DFT results

crystal, space group, system, method, remark, result, measured
Pb5CdS6, P-3m1, -, r2SCAN+rVV10+SOC, -, theoretical smallest valence-to-conduction band gap at the same k-point 0.387 eV, -
GeO, Pca2_1, -, HSEsol, -, theoretical smallest valence-to-conduction band gap at the same k-point 2.730 eV; directionally averaged hole effective mass (harmonic mean) 0.927 m_0, -
RbMgAgTe2, I-4m2, "(100) surface, 13.4 Å film", DFT-LDA, "doubtful: the cells may differ in a second way, such as a distortion that only some of them made, so their differences needn't come from the stated change", theoretical smallest valence-to-conduction band gap at the same k-point 1.319 eV, -
YCuSe2, P3m1, "(11-20) surface, 4.0 Å film", DFT (r2SCAN), -, theoretical smallest valence-to-conduction band gap at the same k-point 2.228 eV, -
MoTe2, P-6m2, -, hybrid DFT (HSE06), -, theoretical smallest valence-to-conduction band gap at the same k-point 1.476 eV; directionally averaged hole effective mass (harmonic mean) 0.762 m_0, MoTe2 (P63/mmc): smallest direct gap 1.03 eV (room-temperature photoluminescence)
YAuO, P4/nmm, "(100) slab, d_slab = 5.7 Å", SG4, -, theoretical smallest valence-to-conduction band gap at the same k-point 0.625 eV, -
BaZnSi, P6_3/mmc, "(11-20) slab, d_slab = 8.6 Å", r2SCAN+D3(BJ)-ATM, doubtful: the gap is so narrow that the bands may be crossed or inverted, theoretical smallest valence-to-conduction band gap at the same k-point 0.120 eV, -
ordered MoS0.5SeTe0.5, Cm, "sheet, layer count 1", HSE06+D3, -, theoretical smallest valence-to-conduction band gap at the same k-point 1.917 eV, -
ZnAlAsSe, R3m, "(11-20) surface, 6.0 Å film", HSE12s, -, theoretical smallest valence-to-conduction band gap at the same k-point 1.698 eV, -
ordered Mg0.5Hg0.25Zn0.25S, P3m1, -, hybrid DFT (HSE06), -, theoretical smallest valence-to-conduction band gap at the same k-point 2.134 eV, -
ordered In0.2Ga0.8P0.8As0.2, R3m, "(11-20) slab, d_slab = 7.9 Å", hybrid DFT (HSE06), -, theoretical smallest valence-to-conduction band gap at the same k-point 2.361 eV, -
RbLaS2, R-3m, -, WC, -, theoretical smallest valence-to-conduction band gap at the same k-point 2.652 eV, -